First-principles data

crystal & space group & case & functional & volume [Å3/atom] & experiment \\
\hline
AgC2N3 & Pnma & -1% uniaxial strain along [001] & GGA-PBEsol & 15.3 & unstrained AgC2N3 (Pnma): volume = 14.53 Å³/atom (diffraction) \\
Cu2CdGeTe4 & I-42m & +1.6% uniaxial strain along [001] & DFT-LDA & 27.7 & - \\
Rb2PdSSe & Imm2 & - & PET-OMat-S (machine-learned potential) & 28.9 & - \\
Cs2Na2Mg4SbAs3 & I4mm & biaxial ε∥ = -2.4%, (001) plane & PET-OMAD-S (machine-learned potential) & 29.1 & - \\
YScCu4 & C2/m & - & GGA-PBEsol & 15.8 & - \\
ScGaBi2S6 & Pm & - & r2SCAN meta-GGA & 25.1 & - \\
TiSn3Se8 & P2/m & +1.2% uniaxial deformation along [100] & rev-vdW-DF2 & 25.8 & - \\
Al4AsBi3 & P-43m & - & GGA-PBEsol & 29.5 & - \\
CuBTeSe & Cc & - & PBE0 & 19.2 & - \\
NiAg3 & I4/mmm & - & DFT-LDA & 14.5 & - \\
ScRh3B2 & P6/mmm & - & MS2 & 12.5 & - \\
Hf3Rh3Ni2B & P-62m & - & MACE-MPA-0 (machine-learned potential) & 14.5 & - \\
Hf2N2O & C2/m & - & BEEF-vdW & 13.7 & - \\
NaTe & C2/m & - & HSE06 hybrid DFT & 30.7 & - \\
FrTl2NbS4 & I-42m & - & r2SCAN meta-GGA & 32.6 & - \\
TiRhAl6 & P4/mmm & - & GGA-PBEsol & 14.9 & - \\
Pd5PtGe3 & Amm2 & - & HISS & 14.9 & - \\
SrO2 & C2/c & -1.5% biaxial strain in the (001) plane & r2SCAN meta-GGA & 14.8 & unstrained SrO2 (I4/mmm): volume = 13.76 Å³/atom (diffraction) \\
GaAlB2N4 & Cm & -1.6% biaxial strain in the (100) plane & SevenNet-l3i5 (machine-learned potential) & 8.2 & - \\
barium zinc oxysulfide (BaZnOS) & P3m1 & - & DFT-LDA & 20.2 & BaZnOS (Cmcm): volume = 19.47 Å³/atom (240 K, diffraction) \\
lithium aluminum disulfide (LiAlS2) & P-4m2 & - & PET-MAD-S 1.6+D3(BJ) (machine-learned potential) & 19.2 & - \\
tungsten trisulphide (WS3) & Imma & - & PET-MAD-S 1.6 (machine-learned potential) & 19.0 & - \\
SnCu & Cmcm & - & GGA-PBEsol & 17.8 & SnCu (P63/mmc): volume = 19.33 Å³/atom (diffraction) \\
Ge3HfO8 & C2/m & - & PET-OMAD-S (machine-learned potential) & 10.1 & - \\